Calculated properties

ScZnIn2 in P4/mmm by PET-OMAD-S (machine-learned potential) (remark: without LO-TO splitting) -> highest optical phonon frequency at Γ 229 cm-1
La3AsS2 in Immm by SevenNet-0 (machine-learned potential) (remark: without LO-TO splitting) -> highest optical phonon frequency at Γ 233 cm-1
ZnO, -1.2% isotropic strain within the (10-10) plane by DFT-r2SCAN (remark: without LO-TO splitting) -> highest optical phonon frequency at Γ 548 cm-1 [measured: unstrained ZnO (P63mc): highest zone-centre phonon 551.7 cm⁻¹ (single crystal, 10 K, inelastic neutron scattering)]
ZrTiZn4 in F-43m, +0.75% biaxial strain in the (001) plane by PET-OMat-S (machine-learned potential) (remark: without LO-TO splitting) -> highest optical phonon frequency at Γ 283 cm-1
Hf3CN2 in Immm by DFT-PBEsol (remark: without LO-TO splitting) -> highest optical phonon frequency at Γ 617 cm-1
LuNi4Al in F-43m by DFT-PBEsol (remark: without LO-TO splitting) -> highest optical phonon frequency at Γ 360 cm-1
Pb4SSe2Te in P-4m2 by PBEsol+U+SOC (remark: without LO-TO splitting) -> highest optical phonon frequency at Γ 186 cm-1
CdZn3Se3Te in Pmm2 by Stillinger-Weber (force field) (remark: without LO-TO splitting) -> highest optical phonon frequency at Γ 319 cm-1
BaHgGa2Al in I-4m2 by DFT-PBEsol (remark: without LO-TO splitting) -> highest optical phonon frequency at Γ 225 cm-1
EuY2O4I in P4/mmm by DFT-PBEsol (remark: without LO-TO splitting) -> highest optical phonon frequency at Γ 525 cm-1
Ir2Si3 in P-3m1 by DFT (LDA) (remark: without LO-TO splitting) -> highest optical phonon frequency at Γ 360 cm-1
BaSrAu4Ag2Zn4 in C2/m by PET-OMAD-S (machine-learned potential) (remark: without LO-TO splitting) -> highest optical phonon frequency at Γ 188 cm-1
Au4Ag2ZnCd in I4/mmm, under uniaxial strain of +2% in the [110] direction by DFT-r2SCAN (remark: without LO-TO splitting) -> highest optical phonon frequency at Γ 157 cm-1
hcp Pb, initialized in the C2/m phase by DFT-r2SCAN (remark: without LO-TO splitting) -> highest optical phonon frequency at Γ 57 cm-1
K2Ag2ThS4 in C2/m, under uniaxial strain of +0.8% in the [100] direction by SevenNet-0 (machine-learned potential) (remark: without LO-TO splitting) -> highest optical phonon frequency at Γ 269 cm-1
LaH2Br in R-3m, at a pressure of 1.5 GPa by r2SCAN+D3(BJ) (remark: without LO-TO splitting) -> highest optical phonon frequency at Γ 1126 cm-1